Simulation summary

According to PET-OMat-S (machine-learned potential), CaLaRh2 (P4/mmm) has a lowest optical phonon at the zone centre (negative if imaginary) of 75.65 cm⁻¹.
According to r2SCAN, LaCuMnGe2 (I-4m2) has a lowest optical phonon at the zone centre (negative if imaginary) of 80.50 cm⁻¹.
At the r2SCAN+D3(BJ) level, SbSeCl (P63mc, no. 186) shows a lowest optical phonon at the zone centre (negative if imaginary) of 23.12 cm⁻¹.
At the PBEsol level, ordered Zn0.5Hg0.5O (C2/c, no. 15) ((001) biaxial strain, ε = -1.5%) shows a lowest optical phonon at the zone centre (negative if imaginary) of 41.52 cm⁻¹.
At the r2SCAN level, RuPSe (P21/c, no. 14) ((001) biaxial strain, ε = +2.25%) shows a lowest optical phonon at the zone centre (negative if imaginary) of 134.5 cm⁻¹.
According to r2SCAN, HfTiSi2S8 (I-4m2) (-0.75% uniaxial strain along [100]) has a lowest optical phonon at the zone centre (negative if imaginary) of -51.43 cm⁻¹, a mean electronic relative permittivity of 9.608 and a long-wavelength refractive index (mean over directions) of 3.100.
According to r2SCAN+D4, LiH (R3m, no. 160) has a lowest optical phonon at the zone centre (negative if imaginary) of 209.4 cm⁻¹, a mean electronic relative permittivity of 3.748, a long-wavelength refractive index (mean over directions) of 1.936 and a birefringence (extraordinary less ordinary index) of 0.021. When LiH (Fm-3m) is measured, the electronic permittivity is 3.6 (low temperature) and the refractive index is 1.9 (prism indices at 436-589 nm extrapolated to infinite wavelength).
At the r2SCAN level, Mg2Mn2SeTe3 (P-4m2, no. 115) (remark: not the ground state) shows a lowest optical phonon at the zone centre (negative if imaginary) of 43.10 cm⁻¹.
At the r2SCAN level, Cd2Hg3Zn3Te8 (P3m1, no. 156) shows a lowest optical phonon at the zone centre (negative if imaginary) of 14.19 cm⁻¹, a mean lattice thermal conductivity at 300 K of 1.149 W/(m K), a lattice thermal conductivity across the c axis at 300 K of 1.347 W/(m K) and a mean lattice thermal conductivity at 300 K with a single isotope of each element of 1.162 W/(m K).
At the SevenNet-0+D3(BJ) (machine-learned potential) level, ordered SnS1.5Te0.5 (P-3m1, no. 164) shows a lowest optical phonon at the zone centre (negative if imaginary) of 45.96 cm⁻¹.
At the HSE06 level, Sr4ZnIn (P4/mmm, no. 123) (under uniaxial strain of -2.4% in the [001] direction) shows a lowest optical phonon at the zone centre (negative if imaginary) of 36.89 cm⁻¹.
According to r2SCAN, delafossite ScCuO2 (R-3m, no. 166) ((11-20) biaxial strain, ε = +1.5%) has a lowest optical phonon at the zone centre (negative if imaginary) of 138.6 cm⁻¹.
At the PBEsol level, Cd3N (P-6m2, no. 187) shows a lowest optical phonon at the zone centre (negative if imaginary) of 46.87 cm⁻¹.
At the PBEsol level, orthorhombic V2O5 (Pmmn, no. 59) (sheared by +2.25% between the [010] and [100] axes) shows a lowest optical phonon at the zone centre (negative if imaginary) of 63.61 cm⁻¹, a mean electronic relative permittivity of 5.457 and a long-wavelength refractive index (mean over directions) of 2.336. As measured, unstrained V2O5 (Pmmn) has an electronic permittivity of 4 and a refractive index of 2.42.
At the r2SCAN level, inverse Heusler Fe2CoSi (F-43m, no. 216) shows a lowest optical phonon at the zone centre (negative if imaginary) of 273.2 cm⁻¹.
According to PBEsol, LaPdO4 (P-1) has a lowest optical phonon at the zone centre (negative if imaginary) of 67.12 cm⁻¹.
According to PBEsol+D4, ceria (CeO2) (Fm-3m) has a lowest optical phonon at the zone centre (negative if imaginary) of 283.8 cm⁻¹, a mean electronic relative permittivity of 7.728, a long-wavelength refractive index (mean over directions) of 2.780 and a birefringence (extraordinary less ordinary index) of 0.000. Measurements on it find an electronic permittivity of 5.31 (single crystal, transmissivity and reflectivity) and a refractive index of 2.2 (cubic, at 5000 nm).
According to HSE06+D3, AlS (P63/mmc, no. 194) has a lowest optical phonon at the zone centre (negative if imaginary) of 18.07 cm⁻¹.
According to r2SCAN+rVV10, 2H-VS2 has a lowest optical phonon at the zone centre (negative if imaginary) of 31.18 cm⁻¹.
According to HSE06, MgAg2Cu (I4/mmm, no. 139) has a lowest optical phonon at the zone centre (negative if imaginary) of 85.72 cm⁻¹.
At the r2SCAN level, SrO2 (Immm, no. 71) (lattice parameters set to CaO2 values) shows a lowest optical phonon at the zone centre (negative if imaginary) of 247.0 cm⁻¹.
At the r2SCAN level, L12 Fe3Pt ((111) biaxial strain, ε = -1.5%) shows a lowest optical phonon at the zone centre (negative if imaginary) of 120.5 cm⁻¹.
At the r2SCAN level, ordered Sn0.5Si0.5O2 (Cmmm, no. 65) shows a lowest optical phonon at the zone centre (negative if imaginary) of 149.3 cm⁻¹, a mean lattice thermal conductivity at 300 K of 30.95 W/(m K) and a mean lattice thermal conductivity at 300 K with a single isotope of each element of 32.23 W/(m K).
At the PBEsol level, SrYAgSe3 (Cmcm, no. 63) shows a lowest optical phonon at the zone centre (negative if imaginary) of 40.12 cm⁻¹, a mean electronic relative permittivity of 7.824 and a long-wavelength refractive index (mean over directions) of 2.797.